PdPtF6 (R-3): calculated and measured properties

### Lattice constant c
| source | value | notes |
|---|---|---|
| measured | 14.18 Å | LiSbF6 type |
| measured | 14.316 Å | single crystal, X-ray diffraction |
| PBEsol | 14.43 Å | calculated |
| r²SCAN | 14.48 Å | calculated |
| PBE | 14.41 Å | calculated |

### Curie-Weiss temperature
| source | value | notes |
|---|---|---|
| measured | 22 K | LiSbF6 type |
| r²SCAN | 60 K | calculated |

### Net moment
| source | value | notes |
|---|---|---|
| measured | 0.212 μB | saturation moment per atom, LiSbF6 type, 4.2 K, magnetization vs 1/H |
| r²SCAN | 0.25 μB/atom | calculated |
| r2SCAN0 | 0.25 μB/atom | calculated |
| PBE | 0.25 μB/atom | calculated |